{"compound": "L12 Pd3Fe", "space_group": "No. 221", "method": "DFT-HSE06", "density of states within about 0.4 eV of the Fermi level [states/eV per atom]": 0.358, "spin polarisation near the Fermi level [%]": -36.39, "largest spin moment on one atom [μB]": 3.822, "measured": "ordered moment = 3 μB (for Fe, neutron diffraction)"}
{"compound": "Mg3Sc6O", "space_group": "No. 166", "method": "r²SCAN+rVV10", "density of states within about 0.4 eV of the Fermi level [states/eV per atom]": 1.223}